compound  space group  theory  volume per atom [Å^3/atom]  measured
Zr2Ta2Ru  I4/mmm  r²SCAN  18.6  -
orthorhombic CuPbTe2O7  Pbcm  r2SCAN+U  13.6  volume 13.47 Å³/atom (296 K, diffraction)
Hf2Fe2Zn  Immm  r²SCAN  16.0  -
tetragonal Zr-Ag compound Zr2Ag  I4/mmm  r²SCAN  21.3  volume 21.08 Å³/atom (diffraction)